The (010) facet of Ta$_2$O$_5$ (Cmmm) (slab thickness = 19.5 Å) was studied in DFT (r2SCAN), where its calculated energy gap equals 1.38 eV. Experiment gives bulk Ta2O5 (phase not stated) a band gap of 4.2 eV (300 K).

Within PBE+D3(BJ), the (010) facet of In$_3$AsSb$_2$ (Imm2) (slab thickness = 20.3 Å) is found to have a CBM depth below vacuum of 4.43 eV.

The (100) facet of NiPtGe$_2$ (Pmn2$_1$) (slab thickness = 3.6 Å) was studied in DFT-PBEsol, where its electron work function equals 4.96 eV.

Within DFT-PBE, the (010) facet of LiBC$_5$ (Amm2) (slab thickness = 11.5 Å) is found to have a CBM depth below vacuum of 4.94 eV.

A neutral Zn vacancy (V$_{Zn}$) (site 5 of 5) in Zn$_5$CdS$_3$Te$_3$ (P3m1) (36-atom simulation cell, with respect to the elemental phases) was studied in MACE-MPA-0 (machine-learned potential), where its formation energy E$_f$ equals 2.11 eV.

Within DFT-PBEsol, BiMg$_3$ (Pm$\bar{3}$m) is found to have a heat of formation of -0.14 eV atom⁻¹.

Within HSE06@PBE, neutral interstitial Cd (Cd$_{i}$) in ZnCdSSe (P3m1) (+1% biaxial strain in the (0001) plane of the ordered structure, 36-atom supercell) (remark: doubtful: the step to a band edge, which was taken from another method's bands, may not hold here) is found to have a calculated E$_{LUMO}$ − E$_{HOMO}$ of 0.840 eV.

P incorporated on the Te sublattice (P$_{Te}$) (site 4 of 4) in MoWTe$_4$ (P2$_1$/m) (P doping level: 3.12%) was studied in PBE+D3(BJ), where its density of states N(E) averaged over approximately E$_F$ ± 0.4 eV equals 0.327 states/eV per atom.

A neutral As vacancy (site 1 of 5) in Al6PAs5 (Cm) (24-atom cell) was studied in DFT-PBE, where its calculated largest E$_g$ near the Fermi energy equals 0.265 eV and its calculated E$_{LUMO}$ − E$_{HOMO}$ equals 0.000 eV.

Within PBE+D3(BJ), In$_2$SbAsSeTe$_5$ (Pm) is found to have a density of 6.620 g/cm³, a mean nearest-neighbour (NN) spacing of 2.890 Å, a lattice parameter a of 7.187 Å, a lattice parameter b of 4.165 Å, a lattice parameter c of 9.883 Å and a lattice angle β of the conventional cell of 104.2 deg.

Within PET-OMAD-S (machine-learned potential), a neutral P-on-Nb antisite (next to 6 P) in NbPBr (P-6m2) (under -0.75% of biaxial strain in the (0001) plane, 24-atom cell, from the pure elements) (remark: doubtful: it includes the strain energy of another functional's geometry) is found to have a formation energy E$_f$ of 2.04 eV.

P incorporated on the Se sublattice (P$_{Se}$) in ZnCd$_2$S$_2$Se (Imm2) (substitution level 1/5) was studied in DFT-PBEsol, where its lattice parameter a equals 4.040 Å, its lattice parameter b equals 12.07 Å, its lattice parameter c equals 5.788 Å, its mean dopant-site bond length (CN = 4) equals 2.397 Å and its change in average atomic volume equals -0.939 %.

PbO (Pmn2$_1$) was studied in rev-vdW-DF2, where its atomic volume equals 19.1 Å³/atom. Experiment gives PbO (P4/nmm) a volume of 19.63 Å³/atom (78 K, diffraction).

Within DFT-PBEsol, P substituting for N in wurtzite AlN (P63mc) (1 in 18) (remark: doubtful: it includes the strain energy of another functional's geometry) is found to have a substitution energy E$_{sub}$ of 4.16 eV.

CdZn$_2$Mg$_3$S$_3$Se$_3$ (P31m) was studied in DFT-PBEsol, where its electron effective mass m* equals 0.15 m_e.

A (100) thin film of BaSi (thickness ≈ 7 Å) was studied in DFT-PBEsol, where its electron work function equals 3.09 eV.

The (11$\bar{2}$0) facet of CuAl (R$\bar{3}$m) (slab thickness = 8.3 Å) was studied in DFT-PBE (remark: doubtful), where its density of states N(E) averaged over approximately E$_F$ ± 0.2 eV equals 0.484 states/eV per atom.

Within SevenNet-l3i5 (machine-learned potential), MgSi (P$\bar{1}$) is found to have an atomic volume of 18.9 Å³/atom.

Within PBEsol+D3, a two-dimensional crystal of SnO (Pmn2$_1$) (2L) is found to have a CBM depth below vacuum of 3.13 eV. Experimentally, SnO (P4/nmm) has an electron affinity of 3.8 eV (printed film about 4 nm thick, UPS).

Within DFT-PBE, a neutral Mg interstitial in MgCd2S2Se (Cm) (under -2.4% of biaxial strain in the (11-20) plane (on the ordered crystal's own axes), 24-atom cell, from the pure elements) (remark: doubtful: it includes the strain energy of another functional's geometry) is found to have a formation energy E$_f$ of 1.54 eV.

AlGa$_2$In$_2$As$_2$P$_3$ (Cm) was studied in SevenNet-l3i5 (machine-learned potential), where its bulk elastic modulus equals 61 GPa.

Ga incorporated on the Si sublattice (Ga$_{Si}$) in AlSrSi (P$\bar{6}$m2) (substitution level 1/8) was studied in DFT (r2SCAN), where its lattice parameter a equals 4.268 Å, its lattice parameter c equals 4.782 Å, its mean dopant-site bond length (CN = 3) equals 2.456 Å and its change in average atomic volume equals 0.904 %.

Within r2SCAN+rVV10, the (100) facet of Ge$_3$Si (C2/m) (d$_{slab}$ = 19.5 Å, hydrogen termination) is found to have a CBM depth below vacuum of 3.61 eV.

Within DFT-PBEsol, the (100) facet of ThGeTe (I4/mmm) (slab thickness = 6.3 Å) (remark: doubtful: the cells may differ in a second way, such as a distortion that only some of them made, so their differences needn't come from the stated change) is found to have a surface energy γ of 1.14 J/m^2.

Within DFT (LDA), the (11$\bar{2}$0) facet of NiAs-type BiPt (slab thickness = 8.7 Å) is found to have a mean nearest-neighbour (NN) spacing of 2.729 Å, a film thickness measured between the outermost atomic centers of 6.585 Å and a separation of the closest pair of atoms of 2.710 Å.

Within DFT-PBE, the (11$\bar{2}$0) facet of Zn$_5$S$_2$Se$_2$Te (R3m) (slab thickness = 4.0 Å) is found to have a CBM depth below vacuum of 3.19 eV.

Neutral Al on the P site (Al$_{P}$) (next to 1 Al and 3 Ga) in AlGa$_3$P$_3$As (P3m1) (32-atom simulation cell) was studied in DFT (r2SCAN), where its calculated largest E$_g$ near the Fermi energy equals 0.576 eV and its calculated E$_{LUMO}$ − E$_{HOMO}$ equals 0.000 eV.

Within r2SCAN+rVV10, a two-dimensional crystal of BiSbTe$_3$ (C2/m) (1 monolayer) is found to have an ionization potential of 5.30 eV.

SnSeS (Imma) was studied in DFT (LDA), where its calculated energy gap equals 0.28 eV. In the lab, SnSeS (alloy, P-3m1) shows a band gap of 1.59 eV (nanostructure, diffuse reflectance).

Within DFT-PBEsol, a (001) film of HfC (about 12 Å thick, with Ti for the outermost Hf) is found to have an electron work function of 4.92 eV.

Co$_2$Fe$_3$Ti (Cmmm) was studied in DFT-PBE (remark: doubtful), where its lattice parameter a equals 4.023 Å, its lattice parameter b equals 12.21 Å, its lattice parameter c equals 2.956 Å, its density equals 7.622 g/cm³, its mean nearest-neighbour (NN) spacing equals 2.474 Å and its separation of the closest pair of atoms equals 2.463 Å.

Within DFT (r2SCAN), rocksalt NaF is found to have a maximum zone-centre vibrational frequency of the computational cell of 298.1 cm^-1.